rhombohedral La2NiMnO6 was studied in r²SCAN+rVV10, where its largest atomic magnetic moment equals 2.62 μB, its μ_0M_s equals 0.51 T and its min(E_non-FM) − EFM equals 28 meV per magnetic atom. When La2NiMnO6 (double perovskite) is measured, the ordered moment is 3 μB (ceramic, for Mn, neutron diffraction). When La2NiMnO6 (double perovskite, P21/c) is measured, the saturation moment per atom is 0.496 μB (ceramic, low temperature).
Within r²SCAN+U, FeIn2GaO6 (iron indium gallium oxide) (P-6m2) is found to have a largest atomic magnetic moment of 3.83 μB, a μ_0M_s of 0.00 T and a min(E_non-FM) − EFM of -191 meV per magnetic atom.
Within r2SCAN meta-GGA, BiCu2O4 (bismuth copper oxide) (I4_1/a) is found to have a largest atomic magnetic moment of 0.55 μB and a μ_0M_s of 0.00 T.
Within r2SCAN meta-GGA, GdCo2Ni2B4 (gadolinium cobalt nickel boride) (Pmmn) is found to have a largest atomic magnetic moment of 7.01 μB, a μ_0M_s of 0.00 T, an abs(P(EF)) of 0.0 % and a min(E_non-FM) − EFM of -9.4 meV per magnetic atom.
Within r2SCAN meta-GGA, allabogdanite (Fe2P) (Pnma) is found to have a largest atomic magnetic moment of 2.72 μB, a μ_0M_s of 1.07 T, an abs(P(EF)) of 50 % and a min(E_non-FM) − EFM of 125 meV per magnetic atom. Experimentally, Fe2P (P-62m) has an ordered moment of 0.92 μB (single crystal, for Fe, 77 K, polarized neutron diffraction at liquid-nitrogen temperature). Experimentally, Fe2P (hexagonal, P-62m) has a saturation moment per atom of 0.98 μB.
Within r²SCAN+rVV10, La2TcO4 (lanthanum technetium oxide) (I4/mmm) is found to have a largest atomic magnetic moment of 1.46 μB, a μ_0M_s of 0.00 T and a min(E_non-FM) − EFM of -490 meV per magnetic atom.
intermetallic CrMnPt6 (Fm-3m) was studied in DFT (PBE), where its largest atomic magnetic moment equals 3.90 μB, its μ_0M_s equals 0.46 T, its abs(P(EF)) equals 38 % and its min(E_non-FM) − EFM equals -6 meV per magnetic atom.
Within DFT (PBE), CaLa3Mn3I (calcium lanthanum manganese iodide) (R-3m) is found to have a largest atomic magnetic moment of 3.78 μB, a μ_0M_s of 0.53 T, an abs(P(EF)) of 53 % and a min(E_non-FM) − EFM of 47 meV per magnetic atom.
AgCuO2 (silver copper oxide) (P6_3/mmc) was studied in r2SCAN meta-GGA, where its largest atomic magnetic moment equals 0.98 μB, its μ_0M_s equals 0.00 T and its min(E_non-FM) − EFM equals -9 meV per magnetic atom.
Within r2SCAN meta-GGA, BaCuSi2O6 (P2/m) is found to have a largest atomic magnetic moment of 0.68 μB, a μ_0M_s of 0.00 T and a min(E_non-FM) − EFM of -6.9 meV per magnetic atom.
CoCl2 (cobalt chloride) (Cm) was studied in r²SCAN+rVV10, where its largest atomic magnetic moment equals 2.56 μB, its μ_0M_s equals 0.28 T and its min(E_non-FM) − EFM equals -21 meV per magnetic atom. As measured, CoCl2 (rhombohedral, R-3m) has an ordered moment of 3.1 μB (for Co, neutron diffraction).
intermetallic CeGdNiCu (Amm2) was studied in r2SCAN meta-GGA, where its largest atomic magnetic moment equals 7.20 μB, its μ_0M_s equals 1.18 T, its abs(P(EF)) equals 28 % and its min(E_non-FM) − EFM equals 10 meV per magnetic atom.
Sr3MnO5 (strontium manganese oxide) (P4/mmm) was studied in r²SCAN+U, where its largest atomic magnetic moment equals 2.53 μB, its μ_0M_s equals 0.00 T and its min(E_non-FM) − EFM equals -66 meV per magnetic atom.
Zn2Ni3OsO8 (R-3m) was studied in r2SCAN meta-GGA (remark: the magnetic order is undecided), where its largest atomic magnetic moment equals 1.42 μB, its μ_0M_s equals 0.00 T, its abs(P(EF)) equals 0.0 % and its min(E_non-FM) − EFM equals -17 meV per magnetic atom.
Fe2OBr4 (C2/m) was studied in r²SCAN+U+rVV10, where its largest atomic magnetic moment equals 3.47 μB, its μ_0M_s equals 0.00 T and its min(E_non-FM) − EFM equals -230 meV per magnetic atom.
VOBr (Pmmn) was studied in r²SCAN+U+rVV10, where its largest atomic magnetic moment equals 1.52 μB, its μ_0M_s equals 0.00 T and its min(E_non-FM) − EFM equals -9 meV per magnetic atom.
LiAg2BiNiO5 (Cmcm) was studied in r²SCAN+U, where its largest atomic magnetic moment equals 1.69 μB, its μ_0M_s equals 0.00 T and its min(E_non-FM) − EFM equals -2 meV per magnetic atom.
Within r2SCAN meta-GGA, ScTiCo2 (Fm-3m) is found to have a largest atomic magnetic moment of 1.29 μB, a μ_0M_s of 0.21 T and an abs(P(EF)) of 75 %.
Cu4Mn7O16 (copper manganese oxide) (C2/m) was studied in HSE06 hybrid DFT, where its largest atomic magnetic moment equals 3.35 μB, its μ_0M_s equals 0.87 T and its min(E_non-FM) − EFM equals 26 meV per magnetic atom.
Within r²SCAN+rVV10, Cs2IrOCl5 (Cmcm) is found to have a largest atomic magnetic moment of 0.79 μB, a μ_0M_s of 0.00 T and a min(E_non-FM) − EFM of -3 meV per magnetic atom.
Within r2SCAN meta-GGA, Fe2CoSi (iron cobalt silicide) (P-43m) is found to have a largest atomic magnetic moment of 2.81 μB, a μ_0M_s of 1.52 T, an abs(P(EF)) of 4 % and a min(E_non-FM) − EFM of 204 meV per magnetic atom. As measured, Fe2CoSi (F-43m) has a saturation moment per atom of 1.22 μB (polycrystal, 5 K, SQUID magnetometry at 5 T).
Within r²SCAN+U, Cr2Si2O7 (C2/m) is found to have a largest atomic magnetic moment of 2.46 μB, a μ_0M_s of 0.00 T and a min(E_non-FM) − EFM of -3 meV per magnetic atom.
Within DFT (PBE), kalsilite-type KFeSiO4 is found to have a largest atomic magnetic moment of 3.56 μB, a μ_0M_s of 0.00 T and a min(E_non-FM) − EFM of -26 meV per magnetic atom.
intermetallic La2ThAl3 (Cmcm) was studied in r2SCAN meta-GGA (remark: the magnetic order is undecided), where its largest atomic magnetic moment equals 0.19 μB, its μ_0M_s equals 0.10 T, its abs(P(EF)) equals 41 % and its min(E_non-FM) − EFM equals 24 meV per magnetic atom.